DFT results

Within PBE, MgNb2O6 (Pbcn) (remark: doubtful: it includes the strain energy of another functional's geometry) is found to have an enthalpy of formation of -2.71 eV per atom. As measured, MgNb2O6 (Pbcn) has a formation enthalpy of -2576 kJ/mol (powder, DSC heat of reaction of MgO with Nb2O5).
gallium aluminum antimonide (GaAl4Sb5) (R3m) was studied in TPSS (remark: doubtful: it includes the strain energy of another functional's geometry), where its enthalpy of formation equals -0.13 eV per atom.
magnesium zinc sulfide (Mg3ZnS4) (P3m1) was studied in TPSS (remark: doubtful: it includes the strain energy of another functional's geometry), where its enthalpy of formation equals -1.31 eV per atom.
K2TiO3 (potassium metatitanate) (Immm) was studied in PBE (remark: doubtful: it includes the strain energy of another functional's geometry), where its enthalpy of formation equals -2.02 eV per atom. In the lab, K2TiO3 (Cmcm) shows a formation enthalpy of -1610 kJ/mol.
Within PBE, the Tm-Ni-Ga compound TmNiGa4 (Cmcm) is found to have an enthalpy of formation of -0.51 eV per atom.
Within SevenNet-l3i5 (machine-learned potential), Bi3TiAl2O9 (P4/mmm) is found to have an enthalpy of formation of -2.03 eV per atom.
Within LDA, Ti2SSe3 (P3m1) is found to have an enthalpy of formation of -1.24 eV per atom.
Within MACE-MPA-0 (machine-learned potential), Hf2ZrC2N (P-3m1) is found to have an enthalpy of formation of -1.30 eV per atom.
Within PBEsol, Pt8GeSi7 (Pm) is found to have an enthalpy of formation of -0.71 eV per atom.
LiLaGeP2 (Pmmm) was studied in SCAN (remark: doubtful: it includes the strain energy of another functional's geometry), where its enthalpy of formation equals -0.79 eV per atom.
indium gallium aluminum sulfide (InGa2AlS4) (P3m1) was studied in PBE+D3(BJ), where its enthalpy of formation equals -0.73 eV per atom.
Within PET-OMat-S (machine-learned potential), the Ni-In-Sn compound NiInSn (Cm) is found to have an enthalpy of formation of -0.19 eV per atom.
Mg3H4O5 (P-3m1) was studied in r2SCAN+D4, where its enthalpy of formation equals -2.11 eV per atom.
GeSiO4 (Imm2) was studied in SevenNet-0+D3(BJ) (machine-learned potential), where its enthalpy of formation equals -2.19 eV per atom.
Within r2SCAN+rVV10, Janus SnSSe (P3m1) (remark: doubtful: it includes the strain energy of another functional's geometry) is found to have an enthalpy of formation of -0.51 eV per atom.
Al4AsN3 (Cm) was studied in optB88-vdW, where its enthalpy of formation equals -1.13 eV per atom.
Within vdW-DF-cx, hafnium tantalum titanium selenide (Hf2Ta2TiSe10) (P3m1) is found to have an enthalpy of formation of -1.10 eV per atom.
titanium tungsten silicide (TiWSi4) (Amm2) was studied in MS2 (remark: doubtful: it includes the strain energy of another functional's geometry), where its enthalpy of formation equals -0.07 eV per atom.
Cs2Ag2SiGeO6 (C2) was studied in MACE-MPA-0+D3(BJ) (machine-learned potential), where its enthalpy of formation equals -1.69 eV per atom.
In2O3 (indium(III) oxide) (C2/m) was studied in PBEsol (remark: doubtful: it includes the strain energy of another functional's geometry), where its enthalpy of formation equals -1.56 eV per atom. Experiment gives In2O3 (cubic, Ia-3) a formation enthalpy of -925.79 kJ/mol (298.15 K).
CuGaTe2 (R3m) was studied in PBE, where its enthalpy of formation equals -0.17 eV per atom. In experiments on CuGaTe2 (I-42d), the formation enthalpy is -168.2 kJ/mol.
lithium iron cobalt oxide (Li2FeCoO4) (C2/m) was studied in PBEsol, where its enthalpy of formation equals -1.53 eV per atom.
Ga3AlP2As2 (Amm2) was studied in PBEsol+D3, where its enthalpy of formation equals -0.39 eV per atom.
hafnium platinum silicide (HfPtSi) (Pnma) was studied in PBEsol, where its enthalpy of formation equals -1.17 eV per atom.
CuAu-type InGaAs2 was studied in LDA, where its enthalpy of formation equals -0.24 eV per atom.
Within r2SCAN, CeN (cerium nitride) (Fm-3m) is found to have an enthalpy of formation of -1.73 eV per atom. As measured, CeN (Fm-3m) has a formation enthalpy of -326.4 kJ/mol (298 K).
Within PBEsol, HfZr3S8 (P-4m2) (remark: doubtful: it includes the strain energy of another functional's geometry) is found to have an enthalpy of formation of -1.50 eV per atom.
Within SCAN, GeTi2C2Sn (P3m1) (remark: doubtful: it includes the strain energy of another functional's geometry) is found to have an enthalpy of formation of 0.17 eV per atom.
Within PET-OMat-S (machine-learned potential), CdMg3S4 (P3m1) is found to have an enthalpy of formation of -1.23 eV per atom.
thallium zinc titanium sulfide (Tl2ZnTiS4) (C2/m) was studied in r2SCAN, where its enthalpy of formation equals -0.92 eV per atom.
Within PBEsol, Nb3CN2 (Amm2) is found to have an enthalpy of formation of -0.99 eV per atom.
Within PBE, Cd4S3Se (P3m1) is found to have an enthalpy of formation of -0.63 eV per atom.